Calculated properties

Within PET-MAD-S 1.6 (machine-learned potential), InGa3PBi3 [Amm2] is found to have a formation enthalpy of -0.02 eV atom⁻¹.

Within DFT (PBEsol), Na2AsH [#107] is found to have a formation enthalpy of -0.31 eV atom⁻¹.

RuPtRhAl3 [#38] was studied in DFT (r2SCAN), where its formation enthalpy equals -0.78 eV atom⁻¹.

Within DFT (r2SCAN), La2PtPb3 [#44] is found to have a formation enthalpy of -0.63 eV atom⁻¹.

Ta3W2Ru [P4/mmm] was studied in SOGGA11, where its formation enthalpy equals -0.24 eV atom⁻¹.

Within rSCAN, Zr6AgGa [#200] is found to have a formation enthalpy of -0.20 eV atom⁻¹.

CaMg2Pt2 [#139] was studied in DFT (r2SCAN), where its formation enthalpy equals -0.84 eV atom⁻¹.

YRuZn2 [#139] was studied in PET-OMAD-S (machine-learned potential), where its formation enthalpy equals -0.27 eV atom⁻¹.

Ba2CdH6 [Fm-3m] was studied in vdW-DF3-opt2, where its formation enthalpy equals -0.36 eV atom⁻¹.

Within r²SCAN+SOC, B2NP [#160] is found to have a formation enthalpy of -0.37 eV atom⁻¹.

Experimentally, Sr2SiO4 (phase not stated) has a formation enthalpy of -2304.5 kJ/mol (298 K). Sr2SiO4 [#11] was studied in DFT (r2SCAN), where its formation enthalpy equals -3.23 eV atom⁻¹.

BeCuGaS3 [#8] was studied in DFT (r2SCAN), where its formation enthalpy equals -0.87 eV atom⁻¹.

Cs2SiAs2 [#72] was studied in PET-OMAD-S+D3(BJ) (machine-learned potential), where its formation enthalpy equals -0.51 eV atom⁻¹.

Within PBEsol+D3(BJ), MgZn3Se2Te2 [#8] is found to have a formation enthalpy of -0.57 eV atom⁻¹.

Within DFT (PBEsol), RhAgCu2 [#25] is found to have a formation enthalpy of 0.19 eV atom⁻¹.

Within DFT (PBEsol), NaLaSe2 [R-3m] is found to have a formation enthalpy of -1.72 eV atom⁻¹.

ScO2 [#12] was studied in DFT (PBEsol), where its formation enthalpy equals -2.99 eV atom⁻¹.

In the lab, MoS3 (phase not stated) shows a formation enthalpy of -61.2 kcal/mol (298 K). Within revTPSS, MoS3 [Imma] (remark: doubtful: it includes the strain energy of another functional's geometry) is found to have a formation enthalpy of -0.23 eV atom⁻¹.

CaZnVO4 [#74] was studied in r²SCAN+D3(BJ)-ATM, where its formation enthalpy equals -2.47 eV atom⁻¹.

TaSi2C3 [#44] was studied in PET-OMat-S (machine-learned potential), where its formation enthalpy equals 0.05 eV atom⁻¹.

As measured, GaPO4 (trigonal, P3121) has a formation enthalpy of -1413 kJ/mol, or -2.441 eV/atom. Within BLYP, GaPO4 [#82] is found to have a formation enthalpy of -1.99 eV atom⁻¹.

Within hybrid DFT (HSE06), Sr2InRh3O8 [#160] is found to have a formation enthalpy of -1.60 eV atom⁻¹.

Within DFT (r2SCAN), GaAlB2As4 [#8] is found to have a formation enthalpy of -0.17 eV atom⁻¹.

K2ScCl5 [P4/mmm] was studied in DFT (PBEsol), where its formation enthalpy equals -2.10 eV atom⁻¹.

SnPbGe2 [#156] was studied in revTPSS (remark: doubtful: it includes the strain energy of another functional's geometry), where its formation enthalpy equals 0.19 eV atom⁻¹.

Within hybrid DFT (HSE06), Ti6O [#65] is found to have a formation enthalpy of -0.84 eV atom⁻¹.

ordered Cs0.5Rb1.5Se [#115] was studied in WC, where its formation enthalpy equals -1.07 eV atom⁻¹.

CsRbLi3I5 [#8] was studied in WC, where its formation enthalpy equals -1.64 eV atom⁻¹.

Within DFT (r2SCAN), Sc3Sb [Pm-3n] is found to have a formation enthalpy of -0.55 eV atom⁻¹.

As measured, TaPd3 (I4/mmm) has a formation enthalpy of -144.4 kJ/mol (direct synthesis calorimetry at 1473 K). TiAl3-type TaPd3 was studied in RPA@r²SCAN, where its formation enthalpy equals -0.52 eV atom⁻¹.

SrZnO2 [#152] was studied in optB86b-vdW, where its formation enthalpy equals -2.28 eV atom⁻¹.

Ca3Ga2As4 [#15] was studied in SCAN (remark: doubtful: it includes the strain energy of another functional's geometry), where its formation enthalpy equals -0.96 eV atom⁻¹.